Crystal, Space group, System, Theory, Remark, Result, expt.
Ni3PdGe2Si2, Pm, -, r2SCAN, -, computed band gap Eg 0.0 eV, -
fcc Ni, -, "(001)-oriented surface, 8.8 Å film", vdW-DF-cx, -, computed band gap Eg 0.0 eV, "bulk Ni (Fm-3m): band gap = 0 eV (a metal, no gap)"
barium cadmium tin arsenide Ba4CdSnAs4, Cm, -, PBEsol, doubtful, unit-cell edge length c 7.268 Å, -
iridium platinum germanide IrPtGe2, Pmc21, -, PBEsol, -, mean density of states in a window of roughly ±0.2 eV centred on EF 0.164 states/eV per atom, -
ordered In0.25Al0.75P, I-42m, "neutral missing aluminum atom (site 2 of 2), 32-atom cell", HSE06, doubtful, net spin magnetization integrated over the cell 0.971 μ_B, -
oP10-FeB4, -, "(010)-oriented surface, 5.3 Å film", r2SCAN+rVV10, doubtful, work function 6.0 eV, -
HfSSe, P3m1, "isolated sheet, 2 layers", PBE+D3(BJ), -, electron affinity (EA) 5.0 eV, -
ordered Hf0.5Ti0.5MoSi2, C2/m, "(100)-oriented surface, 6.3 Å film", r2SCAN, -, mean nearest-neighbour distance 2.442 Å; vertical distance between the film's topmost and bottommost nuclei 4.763 Å; shortest interatomic contact 2.341 Å, -
bismuth ruthenium oxide BiRuO3, R3c, "neutral ruthenium antisite on the bismuth site, 30-atom cell, from the pure elements", PBEsol, -, ΔEf 2.1 eV, -
Mg3Au intermetallic, P63/mmc, "(0001)-oriented surface, 12.9 Å film", LDA+SOC, -, work function 3.4 eV, -
SrCu2B2O6, I4/mcm, -, SCAN, not the ground state, magnetic moment 0.2 μB per atom, -
wurtzite GaP, P63mc, "(11-20)-oriented surface, 3.8 Å film", GLLB-SC, -, computed band gap Eg 3.4 eV, "GaP (wurtzite, P63mc): band gap = 2.13 eV (nanostructure, 4 K)"
TiSn2SiO8, P3m1, -, PBEsol, -, me* 0.72 mₑ, -
Ti2Mo2CN, Imm2, "(100)-oriented surface, 6.3 Å film", r2SCAN, doubtful: it includes the strain energy of another functional's geometry, surface formation energy 2.1 J/m2, -
CsLuS2, R-3m, -, r2SCAN, -, cell volume per atom 28 A^3/atom, -
GaInO3, R-3, "(10-11) surface, 8.6 Å film", PBE, -, electron affinity (EA) 5.2 eV, -
Co3Au intermetallic, Pm-3m, "(111)-oriented surface, 4.2 Å film", PBEsol, -, work function 5.2 eV, -
post-perovskite CaRhO3, -, -, SCAN, "doubtful: the run may have ended in a false, metastable or unconverged electronic or spin state", mean density of states in a window of roughly ±0.4 eV centred on EF 0.614 states/eV per atom; largest local spin magnetic moment μ_spin 0.001 μ_B, -
SnSiO4, Cmmm, "(010) surface, 6.4 Å film", PBEsol, -, VBM depth below vacuum 7.6 eV, -
Bi5Sb3Te3Se3, Cm, -, PET-OMAD-S+D3(BJ) (machine-learned potential), -, cell volume per atom 29 A^3/atom, -
BaAsBr, Cc, "(010)-oriented surface, 9.8 Å film", PBEsol, "doubtful: the cells may differ in a second way, such as a distortion that only some of them made, so their differences needn't come from the stated change", VBM depth below vacuum 3.6 eV, -
Li3AuH4O4, Cm, "isolated sheet, 1 layer", rSCAN, doubtful: it includes the strain energy of another functional's geometry, heat of formation -1.2 eV atom⁻¹, -
WSeTe, P63mc, -, LDA, -, hole conductivity effective mass (directional harmonic mean) 1.012 mₑ, -
RhCo, P-6m2, "(11-20) surface, 6.5 Å film", PBEsol, -, mean nearest-neighbour distance 2.447 Å; vertical distance between the film's topmost and bottommost nuclei 5.188 Å; shortest interatomic contact 2.365 Å, -